First-principles data

DFT-PBEsol predicts that perovskite-type RbNbO3 (space group Amm2) (+1% biaxial strain in the (001) plane) has a calculated minimum direct energy gap of 2.930 eV.
DFT-PBE predicts that SrPbTi2O6 (space group I-42m, tetragonal) (uniaxial [001] strain of +2%) has a strain energy of 3.058 meV atom⁻¹ and a uniaxial normal stress (compression negative) of 3.901 GPa.
MACE-MPA-0 (machine-learned potential) predicts that MnFePtNi (space group Pmmm) (remark: not the ground state) has a G_Hill of 89.66 GPa and a Hill Young's modulus EH of 231.2 GPa.
DFT-PBEsol gives Pb2ZrGeO6 (space group Amm2, orthorhombic) a static relative permittivity of 56.8.
MACE-MPA-0 (machine-learned potential) gives TiNbMo2N4 (space group Cm, monoclinic) a minimum optical phonon frequency ω_min at the Γ point (imaginary modes negative) of 100.7 1/cm.
PBE+SOC predicts that Ti2SnMoS8 (space group C2/m, monoclinic) (remark: doubtful: it includes the strain energy of another functional's geometry) has a formation energy from the elements of -0.91 eV atom⁻¹.
vdW-DF-cx gives NaLiNbSe2 (space group P3m1, trigonal) a formation energy from the elements of -0.72 eV atom⁻¹.
DFT (LDA) gives AuVC2O6 (space group R-3, rhombohedral) a near-Fermi-level density of states (DOS, window half-width ≈ 0.2 eV) of 0.520 states/eV per atom and a spin polarization ratio near the Fermi energy of 100 %.
DFT (r2SCAN) gives Co2NBr (space group P3m1, trigonal) a net spin moment of 1.00 μB per atom.
DFT-PBE predicts that ordered Ga0.5Al1.5S3 (space group R3, rhombohedral) ((0001) biaxial strain, ε = -0.8%) has a cell length a of 6.058 Å, a lattice parameter c of 16.62 Å, a ρ of 3.235 g/cm³, a mean NN distance of 2.383 Å, a distance from sulfur to the closest atom in its first coordination shell of 2.375 Å and a longest center-to-vertex distance in the S coordination polyhedron of 2.571 Å.
r²SCAN+rVV10 gives NbTiSiGe (space group Pm, monoclinic) (at the lattice parameters of ZrTiSiGe) a near-Fermi-level density of states (DOS, window half-width ≈ 0.2 eV) of 0.566 states/eV per atom.
DFT (LDA) gives ordered YIn0.5Ga0.5O3 (space group P-6m2, hexagonal) a calculated minimum direct energy gap of 2.620 eV.
r²SCAN+D3(BJ) predicts that ordered NbW0.5Mo0.5S4 (space group P3m1, trigonal) ((0001) biaxial strain, ε = +2%) has a strain perpendicular to the (0001) plane of -0.583 %.
PET-MAD-S 1.6+D3(BJ) (machine-learned potential) gives BaPbF4 (space group P4/nmm, tetragonal) an elastic stiffness coefficient c44 of 14.12 GPa and a Poisson's ratio νH in the Hill approximation of 0.274.
DFT-PBEsol predicts that MgCdZnO3 (space group P3m1, trigonal) ((11-20) biaxial strain, ε = -1%) has a strain energy of 2.001 meV atom⁻¹ and a mean in-plane normal stress in the tension-positive convention of -2.833 GPa.
Tersoff (force field) gives ordered Si0.5Ge0.5 (space group P-3m1, trigonal) (uniaxial [0001] strain of -4.5%) a strain energy of 22.83 meV atom⁻¹ and a uniaxial normal stress (compression negative) of -7.620 GPa.
SevenNet-0 (machine-learned potential) predicts that NaSc2AuO4 (space group C2/m, monoclinic) has an atomic volume of 14.4 Å³/atom.
DFT-PBE gives nickeline (NiAs) (space group P63/mmc) (at 10 GPa) a minimum optical phonon frequency ω_min at the Γ point (imaginary modes negative) of 129.1 1/cm.
DFT (r2SCAN) predicts that PtSb (space group Fm-3m, cubic) has a formation energy from the elements of -0.32 eV atom⁻¹. When PtSb (P63/mmc) is measured, the formation enthalpy is -105 kJ/mol (298.15 K, direct synthesis calorimetry).
PBEsol0 predicts that ordered LiTa0.5Nb0.5O3 (space group R3, rhombohedral) ((0001) biaxial strain, ε = +0.8%) has a calculated minimum direct energy gap of 5.713 eV.
vdW-DF-cx predicts that an isolated sheet of SnPt2S2Te3Se (+2.4% uniaxial strain along the shortest lattice vector, other dimensions fixed) has a calculated minimum direct energy gap of 1.280 eV.
DFT-PBEsol gives SnZnSi2O6 (space group C2/c, monoclinic) (remark: doubtful) a direction-averaged hole mass mh (harmonic mean) of 3.423 m₀.
PET-MAD-S 1.6+D3(BJ) (machine-learned potential) gives Ga2AlB3N6 (space group Amm2, orthorhombic) a formation energy from the elements of -0.67 eV atom⁻¹.
DFT (LDA) gives Li8HfO6 (space group R-3, rhombohedral) (remark: doubtful) a conduction-band effective mass of 1.48 m₀.